Simulation summary

HSE run on SnGeO4 (I-4m2), +2% biaxial strain in the (001) plane, other dimensions held finished: theoretical smallest direct gap = 3.394 eV
mBJ run on MgZn2O3 (I4/mmm), at 1.5 GPa finished: theoretical smallest direct gap = 4.963 eV; vs experiment: MgZn2O3 (alloy, P63mc): band gap = 3.99 eV (film, optical transmission)
optB88-vdW run on KIrS₂ (P3̄m1) finished: theoretical smallest direct gap = 1.356 eV
vdW-DF-cx run on Sr₂HfO₄ (Pbam), +1.5% isotropic strain within the (001) plane finished: theoretical smallest direct gap = 3.491 eV
r²SCAN run on YSc₂InN₄ (I4/mmm), +2% uniaxial strain parallel to [110] finished: theoretical smallest direct gap = 1.021 eV
sX-LDA run on Mg₂NBr (R3̄m) finished: theoretical smallest direct gap = 2.828 eV
HSE run on Ba₂MgS₃ (P3̄m1) finished: theoretical smallest direct gap = 3.325 eV
SCAN0 run on NaInSnO₄ (I4̄) finished: theoretical smallest direct gap = 4.421 eV
GGA-PBEsol run on ordered ZnS₀.₆Te₀.₄ (C2), +3% [010] uniaxial strain, lateral dimensions fixed finished: theoretical smallest direct gap = 1.317 eV
HSE run on Al₇P₂As₃Sb₂ (R3m), +1.5% isotropic strain within the (101̄0) plane finished: theoretical smallest direct gap = 1.087 eV, energy relative to the unstrained cell = 4.899 meV/atom, mean in-plane stress, positive in tension = 2.154 GPa
LC-ωPBE run on SrZnO₂ (R3̄m), +2.4% isotropic strain within the (0001) plane finished: theoretical smallest direct gap = 9.822 eV; vs experiment: SrZnO2 (Pnma): band gap = 3.95 eV (nanostructure, optical absorption edge)
RS-DDH run on In₂S₃ (C2/m), lattice parameters set to Sc₂S₃ values finished: theoretical smallest direct gap = 1.882 eV; vs experiment: unstrained In2S3 (β, I41/amd): smallest direct gap = 2.03 eV (300 K, optical)
HSE run on NaAgF₂ (P2₁/m), -1% uniaxial strain parallel to [100] finished: theoretical smallest direct gap = 3.196 eV
evGW0@r2SCAN run on AgCuGa₂Se₄ (I4̄), under 6 GPa pressure finished: theoretical smallest direct gap = 1.484 eV
DD-RSH-CAM run on Rb3ClBr2 (P-3m1), at 0.5 GPa finished: theoretical smallest direct gap = 7.939 eV
MS2 run on Al₄SiC₄ (P6₃mc), +2% uniaxial strain parallel to [11̄00] finished: theoretical smallest direct gap = 1.893 eV; vs experiment: unstrained Al4SiC4 (hexagonal wurtzite-type Al4SiC4, P63mc): smallest direct gap = 3.2 eV (phase modulated spectroscopic ellipsometry)
HSE run on BaMg₂O₃ (Immm), -2.25% (010) biaxial strain, out-of-plane dimension fixed finished: theoretical smallest direct gap = 5.104 eV
HSE run on Ga₃P₂Sb (P4̄m2), lattice parameters set to Al₃P₂Sb values finished: theoretical smallest direct gap = 1.126 eV; vs experiment: Ga3P2Sb (alloy, F-43m): band gap = 1.7 eV (film, spectroscopic ellipsometry)
HSE run on Mg2PtO4 (Imma) finished: theoretical smallest direct gap = 2.898 eV
r2SCANh run on ordered Ga₀.₇₅Al₀.₂₅P₀.₂₅As₀.₇₅ (P3m1) finished: theoretical smallest direct gap = 1.787 eV
GLLB-SC run on orthorhombic tridymite (SiO₂) (C222₁), -2% isotropic strain within the (100) plane finished: theoretical smallest direct gap = 10.13 eV; vs experiment: unstrained SiO2 (P42/mnm): optical gap = 8.75 eV (single crystal, 290 K, optical absorption threshold)
GGA-PBEsol run on Zn₃Al₂O₆ (R3m) finished: theoretical smallest direct gap = 1.647 eV
r2SCAN+D3(BJ) run on Mo₂WSe₆ (Cm), under 1.5 GPa pressure finished: theoretical smallest direct gap = 1.078 eV
B1WC run on AgC₂N₃ (Pnma) finished: theoretical smallest direct gap = 5.057 eV